Calculated properties

Within DFT (PBEsol), a germanium dopant on a silicon site (Ge$_\text{Si}$) in BaSi$_2$ (space group P6/mmm) (substitution level 1/24) (remark: doubtful: the cells may differ in a second way, such as a distortion that only some of them made, so their differences needn't come from the stated change) is found to have a density of states within about 0.4 eV of the Fermi level of 0.513 states/eV per atom.

Within PET-OMAD-S (machine-learned potential), Pd$_2$GeSi (space group Pmn2$_1$) is found to have a shear modulus (Hill average) of 53.64 GPa and a Young's modulus (Hill average) of 143.5 GPa.

A 2D slab of SnGeS$_2$Se$_2$ (space group Pm) (1L) was studied in HSE06@PBE (remark: doubtful), where its ionization potential equals 6.57 eV.

the collapsed tetragonal CaFe$_2$As$_2$ (100) surface (d$_{slab}$ = 7.9 Å) was studied in DFT-LDA (remark: doubtful), where its theoretical band gap equals 0.00 eV.

The (110) surface of Si3C2Ge (space group C2221) (9.1 Å film) was studied in PET-OMAD-S (machine-learned potential), where its surface energy equals 1.47 J/m².

WMoO4 (space group Cm) was studied in PBE+D3(BJ), where its lattice constant a equals 10.09 Å, its lattice constant b equals 2.824 Å, its lattice constant c equals 4.892 Å, its density equals 8.296 g/cm³, its mean distance to the nearest neighbour equals 2.035 Å and its β of the conventional cell equals 99.32 °.

Within TPSS, Hf$_3$ZrV$_2$Re$_6$ (space group P3m1) (remark: doubtful: it includes the strain energy of another functional's geometry) is found to have an energy of mixing from Hf2VRe3 and Zr2VRe3 in the P63/mmc structure of 0.144 meV/atom.

A sheet of HfZrS4 (space group C2/m) (2 layers) was studied in PET-OMAD-S+D3(BJ) (machine-learned potential), where its cleavage energy equals 0.71 J/m².

Within PBE0, K2NaCl3 (space group P-3m1) (under +1.5% of biaxial strain in the (0001) plane ({111} on the underlying cubic axes)) is found to have a theoretical widest gap near the Fermi level of 7.144 eV and a theoretical gap between filled and empty levels of 7.144 eV.

Neutral magnesium on the palladium site (Mg$_\text{Pd}$) in CsCl-type MgPd (Mg-rich limit, 32-atom supercell) was studied in DFT (PBEsol), where its defect formation energy equals 0.03 eV.

Within WC, a gold dopant on a copper site (Au$_\text{Cu}$) in Cu$_2$Al$_3$ (space group P$\bar{3}$m1) (substitution level 1/12) (remark: doubtful: it includes the strain energy of another functional's geometry) is found to have a substitution energy of -0.33 eV.

Within DFT (PBE), Ti$_4$Fe$_5$CoGa$_2$ (space group Amm2) (remark: doubtful) is found to have a mean distance from Co to its 12 nearest neighbours of 2.625 Å.

A 2D slab of WSeTe (space group P$\bar{3}$m1) (layer count 3) was studied in HSE06@PBE, where its theoretical smallest direct gap equals 1.911 eV.

Within HSE06 hybrid DFT, a sheet of PbO (space group P4/nmm) (4 layers) is found to have a theoretical smallest direct gap of 2.892 eV. In the lab, bulk PbO (P4/nmm) shows a smallest direct gap of 2.84 eV (300 K, optical absorption).

Within DFT (PBEsol), AgAu$_4$In$_5$ (space group Pm) is found to have a theoretical band gap of 0.00 eV.

A 2D slab of H$_2$P$_2$ZrO$_6$ (space group P$\bar{3}$m1) (1L) was studied in r2SCAN meta-GGA, where its electron affinity equals 1.97 eV.

Within DFT (PBE), Al$_5$SbP$_3$As (space group P1) is found to have a hole mass (harmonic mean over directions) of 0.301 m_e and an energy of mixing from Al5P4As and Al5Sb4As in the I-4 structure of 23.40 meV/atom.

Within WC, a neutral zinc vacancy (V$_\text{Zn}$) (site 2 of 2) in Zn$_5$C$_2$Te (space group P31m) (-2% biaxial strain in the (0001) plane of the ordered structure, 24-atom supercell, referenced to the pure elements) is found to have a defect formation energy of 2.18 eV.

Within PBE+D3(BJ), TaWS$_4$ (space group Cm) is found to have a mean spacing of the layers of 5.918 Å.

Within PBE+D3(BJ), a 2D slab of TiSnSe$_4$ (space group C2/m) (1L) is found to have a mean distance to the nearest neighbour of 2.600 Å, a height between the outermost atoms of 3.182 Å, a lattice constant a of 3.598 Å and a lattice constant b of 6.538 Å.

Within DFT-LDA, a 2D slab of MoReS$_2$Se$_2$ (space group Cm) (1L) is found to have a density of states within about 0.2 eV of the Fermi level of 0.490 states/eV per atom.

Within MACE-MPA-0 (machine-learned potential), Ta2NbMoCo12 (space group Imm2) is found to have a transverse speed of sound in a polycrystal of 3.041 km/s and an elastic Debye temperature of 441.8 K.

Within PET-OMAD-S (machine-learned potential), neutral interstitial platinum (Pt$_\text{i}$) in SrPtSi (space group P2$_1$3) (24-atom supercell, elemental reference states) is found to have a defect formation energy of 0.85 eV.

Within DFT (PBEsol), a neutral Mo vacancy (site 2 of 2) in MoN (space group P63/mmc) (32-atom cell, Mo-rich) is found to have a defect formation energy of 0.42 eV.

The (110) surface of rock-salt ScN (space group Fm-3m) (9.6 Å film) was studied in HSE06 hybrid DFT, where its theoretical smallest direct gap equals 1.774 eV. Experiment gives bulk ScN (rock-salt, Fm-3m) a smallest direct gap of 2.1 eV.

the HT-clinoenstatite MgSiO$_3$ (001) surface (d$_{slab}$ = 7.4 Å) was studied in DFT (PBEsol), where its surface energy equals 1.29 J/m².

Within DFT (PBEsol), a 2D slab of W$_2$SeTe$_3$ (space group C2/m) (1L) is found to have a mean electron mass of 0.39 electron masses.

Within DFT (PBE), the (001) surface of IrTe2 (space group Pa-3) (13.1 Å film) is found to have a work function of 4.51 eV. Experiment gives IrTe2 (P-3m1) a work function of 5.3 eV (single crystal, (001) face, 298 K, photoemission secondary-electron edge).

A (111) surface slab of Au (~12 Å thick, outermost Au replaced by Al) was studied in BLYP, where its work function equals 3.43 eV.

Within SevenNet-0 (machine-learned potential), the MgCO$_3$ (110) surface (space group Pnma) (d$_{slab}$ = 4.7 Å) is found to have a surface energy of 0.53 J/m².

the InGaPAs (11$\bar{2}$0) surface (space group R3m) (d$_{slab}$ = 10.4 Å) was studied in PET-OMat-S (machine-learned potential), where its surface energy equals 0.56 J/m².

The (100) surface of AgCuAl (space group I4mm) (14.2 Å film) was studied in PBE+D3(BJ), where its work function equals 4.10 eV.